Calculated properties

When Y4PSb3 [Cmmm] is calculated with PBEsol, the density of states within about 0.2 eV of the Fermi level is 0.148 states/eV per atom, the shear modulus (Hill average) is 41.21 GPa, the Young's modulus (Hill average) is 103.5 GPa, the Poisson's ratio (Hill average) is 0.256, the longitudinal speed of sound in a polycrystal is 4.652 km/s and the transverse speed of sound in a polycrystal is 2.664 km/s. We ran HSE06 on LaAuGa2 [R-3m] and found that its density of states within about 0.2 eV of the Fermi level is 0.381 states/eV per atom, its mean Fermi velocity is 6.950 10⁵ m/s, its shear modulus (Hill average) is 40.41 GPa, its Young's modulus (Hill average) is 103.5 GPa, its elastic constant C11 is 162.3 GPa and its elastic constant C12 is 63.34 GPa. When Hf3ZrCN3 [Pm-3m] (+1.6% (110) biaxial strain, out-of-plane dimension fixed) is calculated with HSE06, the density of states within about 0.2 eV of the Fermi level is 0.223 states/eV per atom, the energy relative to the unstrained cell is 12.30 meV/atom and the mean in-plane stress, positive in tension is 10.04 GPa. When NbRuIrCo [Pmmm] (pressurized to 6 GPa) is calculated with SCAN, the density of states within about 0.2 eV of the Fermi level is 0.740 states/eV per atom and the mean Fermi velocity is 4.317 10⁵ m/s. We ran HSE06 on TiIn3 [I4/mmm] and found that its density of states within about 0.2 eV of the Fermi level is 0.385 states/eV per atom and its mean Fermi velocity is 5.996 10⁵ m/s. We ran HSE06 on YPd2Al3 [P6/mmm] (cell parameters taken from YCu2Al3) and found that its density of states within about 0.2 eV of the Fermi level is 0.351 states/eV per atom. We ran LDA on Sc4Ir2Au [R-3m] and found that its density of states within about 0.2 eV of the Fermi level is 0.528 states/eV per atom. When TiTa4Mo [C2/m] (+0.75% axial strain in the [100] direction) is calculated with HSE06, the density of states within about 0.2 eV of the Fermi level is 0.917 states/eV per atom, the energy relative to the unstrained cell is 0.594 meV/atom and the uniaxial stress, positive in tension is 1.468 GPa. When MgCdSSe [P4/mmm] is calculated with revTPSS, the density of states within about 0.2 eV of the Fermi level is 0.069 states/eV per atom. We ran WC on lead dioxide [I41/amd] (under biaxial strain of +3% in the (100) plane) and found that its density of states within about 0.2 eV of the Fermi level is 0.755 states/eV per atom. We ran r²SCAN+SOC on L12 NbRh3 (under biaxial strain of -3% in the (111) plane) and found that its density of states within about 0.2 eV of the Fermi level is 0.502 states/eV per atom, its mean Fermi velocity is 5.694 10⁵ m/s, its energy relative to the unstrained cell is 53.95 meV/atom and its mean in-plane stress, positive in tension is -21.36 GPa. We ran LDA on ReCrB2 [Amm2] and found that its density of states within about 0.2 eV of the Fermi level is 0.610 states/eV per atom and its mean Fermi velocity is 4.280 10⁵ m/s. We ran vdW-DF2 on FeB-type TiSi [Pnma] (+1.6% biaxial strain in the (100) plane) and found that its density of states within about 0.2 eV of the Fermi level is 0.362 states/eV per atom, its energy relative to the unstrained cell is 5.824 meV/atom and its mean in-plane stress, positive in tension is 3.660 GPa. Measurements on unstrained TaCo2Al (Fm-3m) find an ordered moment of 0.75 μB (for Co). When Heusler TaCo2Al (-2.25% (001) biaxial strain, out-of-plane dimension fixed) is calculated with r2SCAN, the density of states within about 0.2 eV of the Fermi level is 0.203 states/eV per atom, the mean Fermi velocity is 4.883 10⁵ m/s, the spin polarisation near the Fermi level is 100 %, the largest spin moment on one atom is 1.137 μB, the energy relative to the unstrained cell is 21.07 meV/atom and the mean in-plane stress, positive in tension is -12.22 GPa. We ran WC on L12 TiPd3 (under biaxial strain of -1% in the (001) plane) and found that its density of states within about 0.2 eV of the Fermi level is 0.573 states/eV per atom, its mean Fermi velocity is 2.084 10⁵ m/s, its energy relative to the unstrained cell is 2.717 meV/atom and its mean in-plane stress, positive in tension is -2.986 GPa. We ran HSE06 on Zr5Si [Cmmm] and found that its density of states within about 0.2 eV of the Fermi level is 1.001 states/eV per atom.